DFT results

When ordered Mg0.25Zn0.75Te [Amm2] ((001) in-plane biaxial strain of +1.5%) is calculated with rev-vdW-DF2, the theoretical energy gap is 1.04 eV. In experiments on unstrained Mg0.25Zn0.75Te (alloy, F-43m), the band gap is 2.4 eV (UV-vis-NIR transmittance).
We ran PBEsol on Sr2TiCoO6 [P4/mmm] (uniaxial strain ∥ [001]: +1.5%) and found that its a-axis length is 5.353 angstrom, its lattice constant c is 3.915 angstrom, its D_calc is 5.595 g/cm^3, its average nearest-neighbor distance ⟨d_NN⟩ is 2.048 angstrom, its min. Sr–1NN distance is 2.677 angstrom and its longest Sr–X distance (X = first-shell neighbor) is 2.723 angstrom.
When monoclinic CoGe ((001) in-plane biaxial strain of +1.6%) is calculated with LDA, the average volume per atom is 12.8 Å^3/atom.
We ran PET-OMat-S (machine-learned potential) on ZrSi2 [Fddd] and found that its formation enthalpy is -0.55 eV/atom. Experiment gives ZrSi2 (Cmcm) a formation enthalpy of -162 kJ/mol.